{"compound": "LuAu2In", "space_group": "Fm-3m", "method": "GGA-PBE", "calculated band gap [eV]": 0.00}
{"compound": "K2NiPt2S4", "space_group": "Fmmm", "method": "HSE", "calculated band gap [eV]": 1.83}
{"compound": "monoclinic VIrO4", "space_group": "Cc, #9", "method": "HSE", "calculated band gap [eV]": 0.94}
{"compound": "tetragonal PdRb2Cl5", "space_group": "I4/mmm, #139", "method": "HSEsol", "calculated band gap [eV]": 0.80}
{"compound": "zavaritskite (BiOF)", "space_group": "P4/nmm", "method": "DD-r2SCANH with spin-orbit coupling", "calculated band gap [eV]": 4.87, "measured": "band gap 3.6 eV (direct)"}
{"compound": "monoclinic ScCuBaSe3", "space_group": "P21/m, #11", "method": "an optimally tuned hybrid with spin-orbit coupling", "calculated band gap [eV]": 1.63}
{"compound": "CsTbCdSe3", "space_group": "Cmcm", "method": "r²SCAN", "remark": "4f levels left out", "calculated band gap [eV]": 2.66, "measured": "band gap 2.67 eV (single crystal, (010) face)"}
{"compound": "CaCuP", "space_group": "P63/mmc", "method": "HSE", "calculated band gap [eV]": 0.00, "measured": "CaCuP (hexagonal, planar Cu-P sheets, P63/mmc): optical gap 2.5 eV (film, optical transmission and reflection)"}